Calculated properties

Zn8SSe7 (space group P3m1) by r²SCAN -> mean electron mass 0.14 m_e
Ag8 Ni1 (space group #139), [001]–[100] shear strain: +2.25% by GGA-PBEsol -> energy relative to the unstrained cell 1.625 meV/atom, shear stress 1.399 GPa
BaCuMnS3 (space group P21/m) by SOGGA -> calculated band gap 0.00 eV
Ag2 Cr1 O2 (space group #164), parallel spin configuration by GGA-PBEsol -> net moment 0.53 μB/atom
AgAu3O4 (space group P-1), P-1 order with 57% unlike pairs by GGA-PBEsol -> volume 15.4 Å³/atom
C6H12N4O8Ge (space group #2) by rVV10 (remark: doubtful) -> lattice constant a 6.980 Å
Co5Al3 (space group P3m1) by PET-OMat-S (machine-learned potential) -> bulk modulus 143 GPa
Ca1 Mn1 O3 (space group #63) by PBEsol+SOC -> largest spin moment on one atom 2.549 μB, largest orbital moment on one atom, in size 0.031 μB; vs lab value: Ca1 Mn1 O3 (perovskite, Pnma): ordered moment = 2.7 μB (for Mn, 97% of Mn as Mn4+)
Al4 Sc1 Y3 (space group #229) by r²SCAN-L -> density of states within about 0.2 eV of the Fermi level 0.377 states/eV per atom
Mo3 Se5 Te3 Ti1 (space group #8), ε_biax = +0.75% in the (100) plane by rev-vdW-DF2 -> volume 22.8 Å³/atom
ordered Sc0.5Al1.5BN3 (space group #156), external pressure of 10 GPa by GGA-PBEsol -> calculated band gap 2.14 eV
1T-HfSe2 (space group P-3m1), +3% uniaxial strain along [1-100] by HLE17 -> calculated smallest direct gap 1.433 eV; vs lab value: unstrained HfSe2 (1T, P-3m1): smallest direct gap = 2.02 eV (reflectivity)
Br1 I2 (space group #5), +0.5% [100] uniaxial strain by r²SCAN+D3(BJ) -> lattice constant a 7.054 Å, lattice constant b 5.555 Å, lattice constant c 12.73 Å, density 4.551 g/cm³, mean distance to the nearest neighbour 2.757 Å, shortest distance from I to its first shell of neighbours 2.713 Å
rock-salt YP (space group Fm-3m) by LDA -> calculated band gap 0.00 eV; vs lab value: band gap = 1.0 eV
Ag2 Ni1 O2 Se2 Sr2 (space group #139) by HSE06 -> net moment 0.22 μB/atom
Al6 As1 N1 P4 (space group #156) by TM -> volume 18.9 Å³/atom
Y4Pt4GaSn (space group P4/mnc) by GGA-PBEsol -> energy of formation -1.08 eV/atom
La4TiPS2 (space group P2/m) by r²SCAN+D3(BJ) -> density of states within about 0.2 eV of the Fermi level 0.646 states/eV per atom, spin polarisation near the Fermi level 7.86 %, largest spin moment on one atom 2.151 μB
Ag2 Hg1 S1 Sn1 Te3 (space group #8) by PBEsol0 (remark: doubtful) -> calculated band gap 0.87 eV
Sc2Rh4ZnPb (space group R-3m) by r²SCAN -> density of states within about 0.2 eV of the Fermi level 0.214 states/eV per atom, shear modulus (Hill average) 73.15 GPa, Young's modulus (Hill average) 191.0 GPa, elastic constant C11 269.9 GPa, elastic constant C12 116.5 GPa, elastic constant C13 108.7 GPa
Cu2 Mo1 (space group #139) by SG4 -> bulk modulus 203 GPa
Al4 B1 P5 (space group #119), fixed Ga4BP5 cell by r²SCAN -> mean distance to the nearest neighbour 2.267 Å, mean distance from the Al site to its 4 nearest neighbours 2.328 Å
Ca2 O3 Zn1 (space group #164) by LDA (VWN) -> calculated smallest direct gap 3.257 eV
Ga2AlP3 (space group Cm), at 3 GPa by GLLB-SC -> hole mass (harmonic mean over directions) 0.366 m_e
Li1 Ni5 (space group #155) by r²SCAN -> net moment 0.52 μB/atom
As1 Cs2 F6 K1 (space group #225) by PBEsol+D3(BJ) -> Poisson's ratio (Hill average) 0.305, longitudinal speed of sound in a polycrystal 3.966 km/s, transverse speed of sound in a polycrystal 2.101 km/s, elastic Debye temperature 262.8 K
beta-Co2P2O7, parallel spin configuration by r²SCAN -> largest spin moment on one atom 2.729 μB
Ba1 S3 Zr1 (space group #140) by GGA-PBEsol -> elastic constant C33 163.1 GPa, elastic constant C44 25.32 GPa, Poisson's ratio (Hill average) 0.298, longitudinal speed of sound in a polycrystal 5.247 km/s, transverse speed of sound in a polycrystal 2.813 km/s, elastic Debye temperature 323.6 K
Ge5 Se1 Sn1 Te5 (space group #8), +3% [001] uniaxial strain by r²SCAN (remark: doubtful: the cells may differ in a second way, such as a distortion that only some of them made, so their differences needn't come from the stated change) -> hole mass (harmonic mean over directions) 0.156 m_e, energy relative to the unstrained cell 4.810 meV/atom, uniaxial stress, positive in tension -1.246 GPa
ordered W1.5Mo1.5Pt (space group #115), ε_biax = -2.4% in the (001) plane by EAM (force field) -> energy relative to the unstrained cell 6.181 meV/atom, mean in-plane stress, positive in tension -2.609 GPa
Al4 Co5 Si1 (space group #123) by PBEsol+SOC -> density of states within about 0.2 eV of the Fermi level 0.539 states/eV per atom, largest spin moment on one atom 0.467 μB, largest orbital moment on one atom, in size 0.013 μB
Ni1 O3 Sr1 (space group #186), ε_biax = -2.25% in the (11-20) plane by WC (remark: doubtful) -> hole mass (harmonic mean over directions) 3.500 m_e